Compound; Space group; System; Theory; Remark; Result; experimental value
thortveitite-type Y2Si2O7; -; -; DD-PBE0; -; "theoretical largest energy gap near the Fermi level 8.126 eV; theoretical energy gap between occupied and unoccupied states 8.126 eV"; -
Be2SeTe; P-4m2; -; r2SCAN+D3(BJ)-ATM; -; "theoretical largest energy gap near the Fermi level 2.260 eV; theoretical energy gap between occupied and unoccupied states 2.260 eV"; -
In2Ta2CO7; P1; distant pair; LC-ωPBE; doubtful; theoretical largest energy gap near the Fermi level 6.234 eV; -
Sc2In3AlN6; Cm; Al_Sc× center (site 1 of 2), 24-site supercell; N12-SX; -; "theoretical largest energy gap near the Fermi level 2.424 eV; theoretical energy gap between occupied and unoccupied states 2.424 eV"; -
Mg2AgInS4; I-42m; Bi_S center, x_Bi = 12.5%; HSE06 hybrid DFT; doubtful: a hybrid seldom loses a moment, so this one has probably kept a false state from its start; "theoretical largest energy gap near the Fermi level 0.883 eV; theoretical energy gap between occupied and unoccupied states 0.000 eV; cell spin magnetic moment 0.000 μ_B; maximum site-projected spin moment 0.000 μ_B"; -
InGa2Te3; -; V_Te× center (site 2 of 6) in a sheet, 36-site supercell; GGA-PBEsol; -; "theoretical largest energy gap near the Fermi level 1.264 eV; theoretical energy gap between occupied and unoccupied states 1.264 eV"; -
VO3; C2/m; F substituting for O (site 4 of 6), 1 in 24; r2SCAN+D3(BJ); -; "theoretical largest energy gap near the Fermi level 1.679 eV; theoretical energy gap between occupied and unoccupied states 0.000 eV"; -
Nb2Tl5S4Br9; C2/m; Cd_Tl center (6-fold site), substituted fraction x = 1/10; HSE06 hybrid DFT; -; "theoretical largest energy gap near the Fermi level 2.391 eV; theoretical energy gap between occupied and unoccupied states 0.000 eV"; -
hashemite (BaCrO4); -; -; HSE06 hybrid DFT; -; "theoretical largest energy gap near the Fermi level 4.547 eV; theoretical energy gap between occupied and unoccupied states 4.547 eV"; band gap = 2.63 eV (powder, UV-visible diffuse reflectance)
InAl7N8; Pm; O substituting for N (site 2 of 8), 1 in 16; DFT-LDA; -; "theoretical largest energy gap near the Fermi level 2.202 eV; theoretical energy gap between occupied and unoccupied states 0.000 eV"; -
MgInAlTe4; I-4; Ti substituting for In, 1 in 5; RS-DDH; -; "theoretical largest energy gap near the Fermi level 2.040 eV; theoretical energy gap between occupied and unoccupied states 2.040 eV; cell spin magnetic moment 1 μ_B; maximum site-projected spin moment 0.926 μ_B"; -
orthorhombic LaYO3; Pnma; -; DD-RSH-CAM; -; "theoretical largest energy gap near the Fermi level 7.703 eV; theoretical energy gap between occupied and unoccupied states 7.703 eV"; -
HMnOCl; Cmc21; Al_Mn center, substituted fraction x = 1/8; r2SCAN meta-GGA; -; "theoretical largest energy gap near the Fermi level 1.868 eV; theoretical energy gap between occupied and unoccupied states 0.381 eV"; -
HgZn2S3; R3; V_Hg× center (site 1 of 2), 24-site supercell; GGA-PBEsol; -; "theoretical largest energy gap near the Fermi level 1.197 eV; theoretical energy gap between occupied and unoccupied states 0.000 eV"; -
BaTi2HfO6; Pmn21; Y substituting for Ba, 1 in 4; r2SCAN+D3(BJ)-ATM; -; "theoretical largest energy gap near the Fermi level 0.213 eV; theoretical energy gap between occupied and unoccupied states 0.000 eV"; -
orthorhombic perovskite CuSeO3; -; Te_Se center, x_Te = 25%; HSE12; doubtful; theoretical largest energy gap near the Fermi level 3.745 eV; undoped CuSeO3 (phase not stated): band gap = 3.9 eV